YCuTi2O6 (Pmn21); PW91; harmonic average of the effective mass of holes over crystal directions: 5.186 m_e
NaCa (P4/mmm); DFT-r2SCAN; volume per atom: 40 Å3/atom
BaZnVO4 (I4mm), at 10 GPa; rev-vdW-DF2; DOS within ~0.2 eV of E<sub>F</sub>: 0.371 states/eV per atom
graphite (C) (P6<sub>3</sub>/mmc, hexagonal), (0001) in-plane biaxial strain of +1%; r2SCAN+rVV10 (remark: doubtful); lowest optical phonon frequency at Γ (imaginary shown as negative): 39.21 1/cm
wurtzite GaAs (P63mc), -0.8% uniaxial strain along [1-100]; Tersoff (force field) (remark: without LO-TO splitting); highest phonon wavenumber at q = 0 (without LO–TO splitting): 351 1/cm; vs experiment: GaAs (P63mc): highest zone-centre phonon 267 cm⁻¹ (nanostructure, Raman scattering at room temperature)
Ge<sub>3</sub>C (P6<sub>3</sub>mc, hexagonal); DFT-PBEsol; volume per atom: 17 Å3/atom
cubic HfO<sub>2</sub> (Fm-3m, cubic); DFT-r2SCAN (remark: doubtful: it includes the strain energy of another functional's geometry); E − E(P42/nmc): 37.11 meV per atom
ordered Rb<sub>0.5</sub>Li<sub>0.5</sub>Te (P6<sub>3</sub>/mmc, hexagonal); MACE-MPA-0 (machine-learned potential); formation enthalpy: -0.7 eV per atom
InSbTe3, sheet, +1.6% biaxial strain in its plane; DFT-PBE (remark: doubtful); IP: 5.3 eV
CsGeBrI2 (P4/mmm), on the lattice of CsGeClI2; DFT-PBEsol (remark: without LO-TO splitting); highest phonon wavenumber at q = 0 (without LO–TO splitting): 117 1/cm
La<sub>2</sub>TiRuO<sub>6</sub> (P4/mmm, tetragonal); DFT-r2SCAN; DOS within ~0.2 eV of E<sub>F</sub>: 0.260 states/eV per atom
ordered Ta<sub>1.5</sub>Nb<sub>0.5</sub>O<sub>5</sub> (Pm, monoclinic), +0.5% strain applied along the [001] axis; DFT-PBE; first-shell O bond distance (max.): 2.236 Å; mean ε<sub>trans</sub>: -0.144 %
LiRhO2 (Fd-3m); revPBE (remark: without LO-TO splitting); highest phonon wavenumber at q = 0 (without LO–TO splitting): 502 1/cm
PbSi<sub>2</sub> (C2/m, monoclinic), (001) in-plane biaxial strain of -1.6%; DFT-PBE; lattice parameter along the a axis: 13.65 Å; b: 4.125 Å; cell parameter along the c axis: 6.105 Å; ρ: 5.607 g/cc; average nearest-neighbor distance ⟨d<sub>NN</sub>⟩: 2.452 Å; distance from lead to the closest atom in its first coordination shell: 2.670 Å
GaAl2N3 (P3m1); MACE-MPA-0 (machine-learned potential); elastic stiffness constant C<sub>44</sub>: 95.04 GPa; ν<sub>H</sub>: 0.252; H<sub>V</sub> (empirical estimate): 16.44 GPa; longitudinal wave velocity of the polycrystalline aggregate: 8.870 km s⁻¹; transverse sound velocity v<sub>t</sub> of the polycrystalline aggregate: 5.109 km s⁻¹; elastic-constant Debye temperature T<sub>D</sub>: 759.6 K
Ag<sub>2</sub>TeO<sub>3</sub> (C2/m, monoclinic), -3% strain applied along the [100] axis; DFT-PBE (remark: doubtful: it relaxed to a cell whose proportions differ from the given one's by over 8%); harmonic average of the effective mass of holes over crystal directions: 1.271 m_e; strain energy: 0.635 meV per atom; applied uniaxial stress (σ > 0 for tension): -0.340 GPa
AgCu (P4/mmm), -1.5% uniaxial strain along [001]; DFT-PBEsol; DOS within ~0.2 eV of E<sub>F</sub>: 0.292 states/eV per atom; mean magnitude of the group velocity on the Fermi surface: 9.991 10⁵ m/s
CdZnIn4O8 (F-43m), +0.75% uniaxial strain along [001]; DFT-r2SCAN; volume per atom: 13 Å3/atom
LaScAl<sub>2</sub>O<sub>6</sub> (P4/mmm, tetragonal), fixed LaLuAl<sub>2</sub>O<sub>6</sub> cell; DFT-PBE; calculated VBM–CBM gap: 1.9 eV
Au (Fm-3m); DFT-PBEsol; DOS within ~0.2 eV of E<sub>F</sub>: 0.284 states/eV per atom; mean magnitude of the group velocity on the Fermi surface: 13.38 10⁵ m/s; VRH shear modulus G: 23.67 GPa; VRH Young's modulus: 67.95 GPa; elastic stiffness constant C<sub>11</sub>: 192.4 GPa; elastic stiffness constant C<sub>12</sub>: 166.0 GPa; vs experiment: shear modulus 29 GPa, Young's modulus 81 GPa (fcc), C11 186 GPa (fcc), C12 157 GPa (fcc)
KBiSn<sub>2</sub>O<sub>6</sub> (Pmm2, orthorhombic); r2SCAN+rVV10 (remark: doubtful); harmonic average of the effective mass of holes over crystal directions: 1.408 m_e
ordered W<sub>0.375</sub>Mo<sub>0.625</sub> (Cmm2, orthorhombic), under uniaxial strain of +3.6% in the [100] direction, other dimensions fixed; DFT-r2SCAN; average nearest-neighbor distance ⟨d<sub>NN</sub>⟩: 2.768 Å; distance from tungsten to the closest atom in its first coordination shell: 2.768 Å; first-shell W bond distance (max.): 2.775 Å
ordered Cu<sub>3</sub>Sn<sub>0.5</sub>Ge<sub>0.5</sub> (Pmm2, orthorhombic); PET-MAD-S 1.6 (machine-learned potential); formation enthalpy: 0.0 eV per atom
Tl<sub>2</sub>Ga<sub>2</sub>Se<sub>3</sub>Te (P3m1, trigonal); PBE+D3(BJ); ρ: 6.621 g/cc; average nearest-neighbor distance ⟨d<sub>NN</sub>⟩: 2.641 Å; lattice parameter along the a axis: 4.040 Å; cell parameter along the c axis: 16.19 Å; avg. NN distance at the Tl site (4 neighbors): 2.704 Å